Simulation summary

tantalum borate (TaBO$_4$) [I4$_1$/a, tetragonal]
functional: HSE06
computed VBM–CBM gap: 4.74 eV

ErPdB4 [Imma]
functional: r²SCAN
remark: 4f levels left out
computed VBM–CBM gap: 0.00 eV

K2Ni2Te2F [I4/mmm]
functional: HSE06
computed VBM–CBM gap: 0.00 eV

LuPaO$_4$ [P4/mmm, tetragonal]
functional: HSE06
computed VBM–CBM gap: 3.94 eV

potassium vanadium antimonide (KV$_3$Sb$_5$) [P6/mmm, hexagonal]
functional: r²SCAN
computed VBM–CBM gap: 0.00 eV
lab value: band gap = 0 eV (a metal, no gap)

LiBaI3 [Cmcm]
functional: HSE06
computed VBM–CBM gap: 4.09 eV

NbSiS2Br6 [P-1]
functional: HSE06
computed VBM–CBM gap: 2.60 eV

potassium pyrosulfate (K$_2$S$_2$O$_7$) [P1, triclinic]
functional: HSE06
computed VBM–CBM gap: 7.30 eV

Cs2ReCl4F2 [C2/m]
functional: HSE06
computed VBM–CBM gap: 3.00 eV

Bi2O2S [Pnnm]
functional: rev-vdW-DF2
computed VBM–CBM gap: 0.85 eV

rhombohedral nickel(II) sulfide
functional: r²SCAN
computed VBM–CBM gap: 0.00 eV
lab value: NiS (hexagonal NiAs-type, low-temperature phase, P63/mmc): band gap = 0.15 eV (single crystal, optical reflectivity)

RbLuHfO4 [Pmc21]
functional: DD-r2SCANH with spin-orbit coupling
computed VBM–CBM gap: 6.90 eV

Be$_3$Al$_4$O$_9$ [Cm, monoclinic]
functional: r²SCAN
computed VBM–CBM gap: 7.27 eV

sodium chlorate (NaClO$_3$) [P2$_1$3, cubic]
functional: DD-r2SCANH
computed VBM–CBM gap: 10.36 eV

CoCrF$_5$ [C2/c, monoclinic]
functional: r2SCAN+U
computed VBM–CBM gap: 3.55 eV

Nb$_2$Br$_5$Cl$_3$ [Cc, monoclinic]
functional: HSE06
computed VBM–CBM gap: 1.39 eV